Calculated properties

Within PBEsol, Ge<sub>2</sub>SiN<sub>4</sub> (Fd-3m, No. 227) (+2% biaxial strain in the (111) plane) is found to have a calculated E<sub>g</sub> of 1.37 eV.
GaAu<sub>2</sub>AlBa (I-4m2, No. 119) was studied in HSE12, where its calculated E<sub>g</sub> equals 0.00 eV.
CsCl-type MnNi (+3% uniaxial strain along [001]) was studied in HSE06, where its calculated E<sub>g</sub> equals 0.00 eV. Experiment gives unstrained MnNi (L1_0, P4/mmm) a band gap of 0 eV (a metal, no gap).
Ti<sub>2</sub>Si<sub>3</sub>C<sub>5</sub> (Imm2, No. 44) was studied in HSE06, where its calculated E<sub>g</sub> equals 1.60 eV.
Within r2SCAN, NiAgSb<sub>2</sub> (P-3m1, No. 164) is found to have a calculated E<sub>g</sub> of 0.00 eV.
Within r2SCAN+D3(BJ), Zn<sub>2</sub>Cd<sub>2</sub>SeS<sub>3</sub> (C2, No. 5) (on the lattice of Mg2Zn2SeS3) is found to have a calculated E<sub>g</sub> of 1.94 eV.
Within HSEsol, Ag<sub>2</sub>Se (Cmcm, No. 63) is found to have a calculated E<sub>g</sub> of 1.32 eV. When Ag2Se (P212121) is measured, the band gap is 0.2 eV (polycrystal).
Al<sub>2</sub>InAu<sub>3</sub> (P4/mmm, No. 123) was studied in HSE06, where its calculated E<sub>g</sub> equals 0.00 eV.
TiSSe (Pnma) (on the lattice of ZrSSe) was studied in MS1, where its calculated E<sub>g</sub> equals 0.99 eV.
MgIn2GeO6 (R-3) (on the lattice of MgLa2GeO6) was studied in TPSS, where its calculated E<sub>g</sub> equals 1.71 eV.
In2O3 (C2/m) was studied in PBE0, where its calculated E<sub>g</sub> equals 2.74 eV. When In2O3 (cubic, Ia-3) is measured, the band gap is 2.8 eV.
Within HISS, HfZrNb2V4Ge4 (I4mm) is found to have a calculated E<sub>g</sub> of 0.00 eV.
Within r2SCAN, Rh<sub>3</sub>IrMo<sub>4</sub> (I4/mmm, No. 139) is found to have a calculated E<sub>g</sub> of 0.00 eV.
GaInSe<sub>2</sub> (Pmn2<sub>1</sub>, No. 31) (on the lattice of InGaS2) was studied in HSE06, where its calculated E<sub>g</sub> equals 1.22 eV.
Bi<sub>3</sub>SbS<sub>3</sub>Te<sub>3</sub> (Pm, No. 6) was studied in HSE06+D3(BJ), where its calculated E<sub>g</sub> equals 0.58 eV.
Zn<sub>2</sub>NaK<sub>3</sub>Se<sub>4</sub> (Cm, No. 8) was studied in RS-DDH, where its calculated E<sub>g</sub> equals 3.64 eV.